{"formula": "rutile stannic oxide", "sg": "P4_2/mnm", "xc": "DFT-HSE06", "theoretical E_g^dir [eV]": 2.840, "expt.": "band gap = 3.8 eV (rutile, powder, UV-vis-NIR diffuse reflectance)"}
{"formula": "MgNiFe4O8", "sg": "R3m", "case": "+3.38% shear strain between [11-20] and [0001]", "xc": "DFT-PBE", "remark": "doubtful", "density of states N(E) averaged over approximately E_F ± 0.4 eV [states/eV per atom]": 0.458, "energy relative to the unstrained structure [meV atom⁻¹]": 1.850}